DFT results

compound	space group	system	method	remark	result	measured
epsilon-nickel nitride	-	-	vdW-DF-cx	-	density of states within about 0.2 eV of the Fermi level 0.616 states/eV per atom	-
Sr2PbTiO6	P4mm	-	MACE-MPA-0 (machine-learned potential)	doubtful: it relaxed to a cell whose proportions differ from the given one's by over 8%; without LO-TO splitting	highest zone-center phonon 801 cm-1	-
Ce2Co2PbGeH2	P4mm	-	AM05	-	magnetic moment 0.06 μB/atom	-
tetragonal CdHfF6	#123	-	SevenNet-0+D3(BJ) (machine-learned potential)	-	bulk modulus 40 GPa	-
rhombohedral MgBe4SSe4	#160	(10-10)-plane biaxial strain: +3%	PBEsol	-	hole mass (harmonic mean over directions) 0.546 m_e; energy relative to the unstrained cell 14.78 meV/atom; mean in-plane stress, positive in tension 4.275 GPa	-
LuTaO4	I41/a	at 20 GPa	MS-PBEl	-	calculated band gap 4.43 eV	-
tetragonal LaAu2Zn2	#139	-	HSE06	-	density of states within about 0.2 eV of the Fermi level 0.517 states/eV per atom	-
trigonal LaBiO3	#164	-	HSE06+BSE	doubtful	binding energy of the lowest direct exciton 0.389 eV; refractive index at 589 nm with excitons 2.537	-
tetragonal aluminium selenide	#109	-	r2SCAN	-	bulk modulus 29 GPa	-
MoN	P63/mmc	+1.6% uniaxial strain along [1-100]	PBEsol	-	volume 9.9 Å³/atom	unstrained MoN (P63mc): volume 10.01 Å³/atom (diffraction)
tetragonal AuAg4	#139	-	r2SCAN	-	density of states within about 0.2 eV of the Fermi level 0.239 states/eV per atom; shear modulus (Hill average) 29.88 GPa; Young's modulus (Hill average) 82.36 GPa; elastic constant C11 166.7 GPa; elastic constant C12 71.60 GPa; elastic constant C13 99.89 GPa	-
tetragonal Cs2PdHgBr6	#139	-2% axial strain in the [100] direction	r2SCAN	-	volume 34.6 Å³/atom	-
CoPtAgAl3	I4/mmm	-	PBEsol+SOC	-	density of states within about 0.4 eV of the Fermi level 0.414 states/eV per atom; largest spin moment on one atom 0.761 μB; largest orbital moment on one atom, in size 0.020 μB	-
trigonal ScBi3Sb2S9	#156	-	HSE06+D3	-	calculated smallest direct gap 1.030 eV	-
tetragonal V4AlSn	#97	at the lattice parameters of Ta4AlSn	r2SCAN+SOC	-	calculated band gap 0.00 eV	-
monoclinic NbMo2PtTe8	#10	-	LDA (VWN)	-	calculated band gap 0.00 eV	-
Hf2GaSi2	Immm	-	PET-OMat-S (machine-learned potential)	without LO-TO splitting	highest zone-center phonon 446 cm-1	-
tetragonal Ta5W3	#123	-	SCAN	-	density of states within about 0.2 eV of the Fermi level 0.925 states/eV per atom	-
monoclinic Pt6Mn5Fe	#12	at the lattice parameters of Ni6Mn5Fe	PBEsol	doubtful	magnetic moment 0.11 μB/atom	-
tetragonal CaYPd4Si2P2	#99	-	PBEsol	-	volume 16.4 Å³/atom	-
cubic MnIr2Ge	#225	-	WC	-	density of states within about 0.2 eV of the Fermi level 0.609 states/eV per atom; mean Fermi velocity 3.246 10⁵ m/s; spin polarisation near the Fermi level 10.44 %; largest spin moment on one atom 3.512 μB	-
monoclinic Y6As2Sb3Bi	#12	(001)-plane biaxial strain: -1.5%	HSE06	-	calculated band gap 0.00 eV	-
orthorhombic V15Fe	#65	-	PBEsol	-	calculated band gap 0.00 eV	-
tetragonal Ag7Al	#139	-	revTPSS	-	density of states within about 0.2 eV of the Fermi level 0.283 states/eV per atom	-
monoclinic Sr2Zr3O8	#12	P = 12 GPa	PBEsol	-	electron effective mass 1.15 m_e	-
orthorhombic hafnium pentatelluride	#63	-1.5% axial strain in the [100] direction	rev-vdW-DF2	-	volume 33.0 Å³/atom	unstrained HfTe5 (Cmcm): volume 32.95 Å³/atom (diffraction)
rhombohedral Pd2Co3Ni2	#160	-	PBEsol	-	lattice constant a 2.572 Å; lattice constant c 43.32 Å; density 10.17 g/cm³; mean distance to the nearest neighbour 2.473 Å; shortest distance from Co to its first shell of neighbours 2.414 Å; longest distance from Co to its first shell of neighbours 2.626 Å	-
NiCuAl	Imma	at 6 GPa	r2SCAN	-	longest distance from Ni to its first shell of neighbours 2.386 Å; change in volume -3.296 %	-
Co2Pt2Ni3Al7	P4/mmm	-	r2SCAN+rVV10	-	formation energy -0.71 eV/atom	-
trigonal Zr2PtS6	#162	(0001) in-plane biaxial strain of +2%, no out-of-plane cell relaxation	M06-2X	-	onset of strong absorption (10 per μm) 4.654 eV; reflectance at 589 nm 19.70 %; refractive index at 589 nm 2.596; extinction coefficient at 589 nm 0.000; refractive index at 193 nm 2.293; extinction coefficient at 193 nm 1.466	-
Nb2MnFeIr2Al2	P-4m2	-	r2SCAN	-	magnetic moment 0.12 μB/atom	-
CdZn4S2Se3	I-4m2	-	PBEsol+D3(BJ)	-	formation energy -0.59 eV/atom	-